First-principles data

## LiYVO4 in Pbcm, no. 57
r²SCAN+U results
volume per atom: 11 Å3/atom

## CoAl2 in P-1, no. 2, NM calculation
DFT (r2SCAN) results
volume per atom: 13 Å3/atom

## Ti5Cr2C7 in P-1, no. 2
DFT (r2SCAN) results
volume per atom: 10 Å3/atom

## CsTlO2 in Fdd2, no. 43
DFT (r2SCAN) results
volume per atom: 22 Å3/atom

## Cr2As in P4/nmm, no. 129
r²SCAN+rVV10 results
volume per atom: 15 Å3/atom
experiment: volume = 13.64 Å³/atom (diffraction)

## AuNbSe4 in P21/c, no. 14, NM calculation
r²SCAN+rVV10 results
volume per atom: 22 Å3/atom

## BaCaSn2Sb4 in Cmme, no. 67
DFT (r2SCAN) results
volume per atom: 32 Å3/atom

## SrSn2O5 in P42/mnm, no. 136
DFT (r2SCAN) results
volume per atom: 16 Å3/atom

## V3Tc3MnRu in R-3m, no. 166
DFT (r2SCAN) results
volume per atom: 14 Å3/atom

## SrCoSb2S5 in P-1, no. 2
DFT (r2SCAN) results
volume per atom: 25 Å3/atom

## HfW2O6 in P-31m
DFT (r2SCAN) results
volume per atom: 12 Å3/atom

## CrVF7 in P-1, no. 2
r²SCAN+U+rVV10 results
volume per atom: 12 Å3/atom

## YScHfSe5 in C2/m, no. 12
r²SCAN+rVV10 results
volume per atom: 26 Å3/atom

## FeAlO3 in P2/c
r²SCAN+U results
volume per atom: 9 Å3/atom
experiment: FeAlO3 (Pna21): volume = 9.82 Å³/atom (30 K, diffraction)

## Mn2Ni2SiSb in I-42d
DFT (r2SCAN) results
volume per atom: 15 Å3/atom

## Mn2CdZn in Fm-3m, no. 225
DFT (r2SCAN) results
volume per atom: 16 Å3/atom

## MgAl2Se4 in P2
r²SCAN+rVV10 results
volume per atom: 23 Å3/atom

## Zn2Al2PN5 in Cmc21, no. 36
r²SCAN+rVV10 results
volume per atom: 10 Å3/atom

## Cu3Ga2P4 in P-6m2, no. 187
r²SCAN+rVV10 results
volume per atom: 17 Å3/atom

## Cs12BaI14 in R-3, no. 148
DFT (r2SCAN) results
volume per atom: 50 Å3/atom

## TiWB2 in Pmc21
DFT (r2SCAN) results
volume per atom: 10 Å3/atom

## V3W5Cu2 in P4/nmm, no. 129
DFT (r2SCAN) results
volume per atom: 14 Å3/atom

## Zn3InAlN4 in Pbca, no. 61
DFT (r2SCAN) results
volume per atom: 12 Å3/atom

## RbLu(SO4)2 in P2/c, no. 13
DFT (r2SCAN) results
volume per atom: 14 Å3/atom